DFT results

We ran a learned potential, harmonic, on a structure that the potential relaxed and DFT didn't on monoclinic Ba2SmBiO6 [#12] and found that its lowest zone-center optical phonon frequency (MLIP, imaginary shown as negative) is 52 cm⁻¹, its highest zone-centre mode wavenumber from an ML force field neglecting LO/TO splitting is 690 cm⁻¹, its lowest vibrational wavenumber among modes that double the unit cell (machine-learned force field, negative when imaginary) is -13 cm⁻¹ and its MLIP maximum phonon frequency is 691 cm⁻¹.
We ran r²SCAN on monoclinic Sr2B2O5 [#14] (gap: HSE06, wavelength: 589, thickness: 500) and found that its theoretical Kane energy E_P of the lowest direct interband transition is 0.00 eV.
When the (10-12) Zr2TlC MAX phase surface is calculated with r²SCAN, the surface energy is 1.87 J m-2.
We ran the bands' velocities (r²SCAN, with PBEsol's spin-orbit correction) on orthorhombic ordered Hf0.25Ti0.75N [#65] and found that its Drude plasma frequency calculated with r2SCAN is 6.94 eV.
We ran r²SCAN with the gap of HSE06, with independent particles on ilmenite-type MgSnO3 and found that its highest principal refractive index n_max (633 nm) is 1.88.
When orthorhombic Ru5Rh3 [#25] is calculated with r²SCAN+rVV10, the atomic volume is 13.5 Å3/atom.
When tetragonal AgIn2AsTe2 [#119] is calculated with Boltzmann equation in r²SCAN+rVV10, the r2SCAN BTE coherent share of κ_lat at 300 K is 4.21 %, the lattice thermal conductivity anisotropy κ_max/κ_min at 300 K (dispersion-corrected r2SCAN) is 1.8, the κ_lat along the lowest-conductivity axis (T = 300 K, r2SCAN+rVV10) is 1.28 W/mK, the mean phonon Γ/ω (r2SCAN+vdW, 300 K) is 4.7 % and the directionally averaged lattice thermal conductivity κ_L at 300 K from the r2SCAN phonon BTE is 1.97 W/mK.
We ran r²SCANh on tetragonal Nd2Pd2O5 [#84] (remark: 4f levels left out) and found that its theoretical band-gap energy is 2.44 eV.
We ran r²SCAN on the (1 1 0) orthorhombic Li4Ti2O5 surface [#65] and found that its surface energy is 0.87 J m-2.
We ran r²SCAN+rVV10 on the (10-17) surface of Sn4As3 [R-3m] and found that its vacuum work function is 4.22 eV.
We ran Boltzmann equation in the hybrid HSE06 on α-PbO2-type GeO2 [#60] and found that its relative weight of the Wigner coherence term in κ_lat at 300 K (BTE with the HSE06 hybrid functional) is 1.00 %, its max-to-min anisotropy ratio of the phonon thermal conductivity at 300 K from HSE06 BTE calculations is 1.24, its smallest eigenvalue of κ_lat (HSE06, phonon BTE, T = 300 K) is 24.71 W/mK, its average fractional linewidth Γ/ω at T = 300 K from the HSE06 phonon BTE is 0.90 % and its directionally averaged HSE06 κ_L at 300 K is 28.2 W/mK. Experiment gives GeO2 (P42/mnm) a thermal conductivity of 52.9 W/(m K) (film, 1100 nm, along c, 300 K, time-domain thermoreflectance).
We ran HSE on cubic Cd2Nb2O7 [#227] and found that its ε_∞ is 5.23, its lowest optical phonon frequency ω_opt(Γ) is -123 cm⁻¹ and its highest optical phonon frequency for q → 0 including the nonanalytic term is 906 cm⁻¹.